First-principles data

| compound | symmetry | system | functional | remark | computed band gap [eV] | experimental value |
|---|---|---|---|---|---|---|
| ZrTa3AlC5 | R3m | -2.25% [0001] uniaxial strain | LAK | - | 0.0 | - |
| SrCoNO2 | P4/mmm | - | WC | - | 0.0 | - |
| Sr2HfSnO6 | P4/mbm | - | PBE0 | - | 5.4 | - |
| TiNbSi4 | F222 | +0.8% [100] uniaxial strain | PBE | - | 0.0 | - |
| HfPtSe4 | P-3m1 | -1.5% isotropic strain within the (0001) plane | LAK | - | 0.4 | - |
| GaB2N2P | Cm | pressurized to 15 GPa | HSE06@PBE | - | 1.6 | - |
| skutterudite IrSb3 | - | - | HSE03 | - | 0.5 | - |
| SnC3O8 | C2 | - | r2SCAN | - | 3.7 | - |
| SrAg4Bi2 | R-3m | - | PW91 | - | 0.0 | - |
| Ti5Al2C3 | R-3m | under uniaxial strain of +2% in the [1-100] direction, other dimensions fixed | PBE | - | 0.0 | - |
| BC8 Si | - | - | PBE0 | - | 0.0 | band gap = 0.03 eV (far-infrared transmission) |
| VW2CN2 | Cm | -1.5% isotropic strain within the (010) plane | r2SCAN | - | 0.0 | - |
| ordered Mg0.5Cd0.5S | R-3m | pressurized to 12 GPa | HSE06@PBE | - | 2.5 | - |
| Cd2HgS2Se | P3m1 | +1.6% biaxial (0001) strain at constant perpendicular cell length | PBE+D3(BJ) | doubtful: the gap is so narrow that the bands may be crossed or inverted | 0.1 | - |
| Bi2LuAlO6 | R3 | - | HSE06@PBE | - | 4.4 | - |
| HfNi3 | R-3m | - | LDA | - | 0.0 | - |
| Na2NbBiO6 | R-3 | - | PW91 | - | 1.1 | - |
| GeTiO4 | Cmmm | - | revPBE | - | 1.2 | - |
| TiSiC2 | P3m1 | P3m1 order with 38% unlike pairs | WC | - | 0.5 | - |
| ordered Al0.5In0.5N | R3m | - | HSE06@PBE | - | 1.9 | Al0.5In0.5N (alloy, wurtzite, P63mc): optical gap = 2.56 eV (film, sputtered on sapphire, degenerate n-type 10^20-10^21 cm-3, Burstein-Moss shifted) |
| wurtzite BeTe | - | - | LDA | - | 2.8 | BeTe (F-43m): band gap = 2.8 eV |
| ordered Si0.75Ge0.25O2 | C2 | with the lattice vectors of SnSi3O8 | HSE06@PBE | - | 6.7 | - |
| MgZnSSe | P3m1 | - | HSE06@PBE | - | 3.1 | - |
| HfPbO4 | P-4m2 | - | HSE06 | - | 1.3 | - |
| BaCaYPO6 | F-43m | - | PBE0@PBE | - | 7.1 | - |
| ordered Cd0.5Zn0.5Te | P-4m2 | - | PBEsol | - | 0.8 | - |
| KBa3Ru2O9 | P6_3/mmc | - | WC | - | 0.0 | - |
| WOS | Cmmm | +2% uniaxial strain along [100], other dimensions held | LAK | - | 0.0 | - |
| InAlO3 | R3c | - | PBEsol | - | 2.5 | - |
| AgAlMo2O8 | P2 | -3% isotropic strain within the (001) plane | HSE06@PBE | - | 2.4 | - |
| ordered Mg0.8Cd0.2O | R-3m | - | r2SCAN | - | 2.9 | - |
| β-Si3N4 | - | initialized in the P63/m phase | mBJ | - | 5.7 | Si3N4 (amorphous): band gap = 5.0 eV (298 K) |